Computed values

Al5CuRh4 (space group P4/mmm), biaxially strained by +2.4% in the (001) plane by r²SCAN -> strain energy 15.43 meV atom⁻¹, mean biaxial stress (tension positive) 7.476 GPa
Pt5Co (space group P4/mmm) by BEEF-vdW -> DOS within ~0.2 eV of E_F 1.445 states/eV per atom, near-E_F spin polarization -24.23 %, largest atomic spin magnetic moment 2.040 μB
CdCoFe (space group P6_3/mmc) by r²SCAN -> magnetic moment 1.50 μB/atom
COS (space group R3m) by HSE06+D3(BJ) -> calculated electronic band gap 6.06 eV
SnIn3Cu8 (space group R3m) by GGA-PBEsol (remark: without LO-TO splitting) -> top zone-centre optical mode 296 1/cm
Ni2Fe3Mn2 (space group I4mm) by GGA-PBEsol (remark: doubtful) -> volume 10.4 Å^3/atom
ordered Ge0.5Si0.5O2 (space group Fdd2), [001] axis strained uniaxially by -1.5% by rigid-ion Morse (force field) -> volume 15.4 Å^3/atom
In3ScSr2O8 (space group R-3m) by GGA-PBEsol -> bulk modulus K 127 GPa
BiAlTe (space group Cmc2_1) by r²SCAN -> formation energy per atom -0.15 eV/atom
CaLaCd (space group I4mm) by HSE (remark: doubtful: it includes the strain energy of another functional's geometry) -> formation energy per atom -0.19 eV/atom
Au3Bi (space group I4/mmm) by MS2 -> calculated electronic band gap 0.00 eV
AuSmGe (space group Cmc2_1), biaxially strained by -2% in the (0001) plane by GGA-PBEsol -> a-axis length 4.347 angstrom, cell length b 7.535 angstrom, lattice parameter c 7.977 angstrom, mass density 10.68 g/cc, average nearest-neighbor distance ⟨d_NN⟩ 2.718 angstrom, shortest Au nearest-neighbour distance 2.528 angstrom
SbAlF6 (space group R-3) by G0W0+BSE -> binding energy of the lowest zero-momentum exciton 1.242 eV, E_X (lowest bright state) 6.819 eV, BSE refractive index at 589 nm 1.568
SeOH2 (space group Pca2_1) by HSE06+D3 -> calculated electronic band gap 3.20 eV
Pt2NbS4Te2 (space group C2/m) by DFT-LDA -> DOS within ~0.2 eV of E_F 0.588 states/eV per atom
ordered Sc2Rh4ZnIn0.5Ga0.5 (space group I4/mmm) by GGA-PBEsol -> volume 15.0 Å^3/atom
Ni3Pt2Fe2 (space group Cmmm), [100] axis strained uniaxially by +0.5% by PET-OMat-S (machine-learned potential) -> strain energy 0.196 meV atom⁻¹, uniaxial stress (tension positive) 1.065 GPa
Co3Ni (space group P4/nmm) by GGA-PBEsol -> formation energy per atom 0.01 eV/atom
In2Au2Sb (space group P3m1), pressure: 1 GPa by r²SCAN -> a-axis length 4.442 angstrom, lattice parameter c 7.067 angstrom, mass density 10.25 g/cc, average nearest-neighbor distance ⟨d_NN⟩ 2.823 angstrom, shortest Au nearest-neighbour distance 2.729 angstrom, longest Au bond length in the first coordination shell 2.933 angstrom
Zr2Te (space group Cmcm), biaxially strained by -1.5% in the (010) plane by HSE -> volume 21.6 Å^3/atom
ordered Mg0.5Zn0.5S (space group P3m1) by SCAN+rVV10 -> volume 20.8 Å^3/atom
ordered Ga0.625Al0.375P (space group Amm2) by HSE -> calculated electronic band gap 2.28 eV
InB3P3As (space group Cm), biaxially strained by +0.5% in the (001) plane by GGA-PBEsol -> volume 15.2 Å^3/atom
C13H11Br2N2Sb (space group Cm), biaxially strained by -1% in the (001) plane by r²SCAN -> volume 13.0 Å^3/atom; vs measured: unstrained C13H11Br2N2Sb (Cm): volume 12.23 Å³/atom (120 K, diffraction)
IrLaC2 (space group P4_1) by PET-OMat-S (machine-learned potential) -> min. optical phonon freq. at Γ (imag. as negative) 40.49 1/cm
In2Sr3O5Se (space group P4/mmm) by EV93 -> CBM effective mass 0.23 m0
SbTeSe3 (space group P2_1/m) by GGA-PBEsol -> DOS within ~0.2 eV of E_F 0.350 states/eV per atom
CuNi4Se8 (space group F-43m) by HLE17 -> DOS within ~0.4 eV of E_F 0.627 states/eV per atom
NbZr2Ge2 (space group P4/mbm) by HSE -> DOS within ~0.2 eV of E_F 0.357 states/eV per atom
Ga4Mn8TiTa3 (space group Pm-3m) by r²SCAN (remark: doubtful) -> volume 14.5 Å^3/atom
Ta3SBr7 (space group Cm), +1.5% uniaxial strain along [010] by OFR2 -> reflectance R at λ = 589 nm 25.22 %, refractive index n (λ = 589 nm) 2.961, k (589 nm) 0.385, refractive index n (λ = 193 nm) 2.602, k (193 nm) 1.429
NiAu4 (space group Immm), on the lattice of PdAu4 by r²SCAN -> DOS within ~0.2 eV of E_F 0.607 states/eV per atom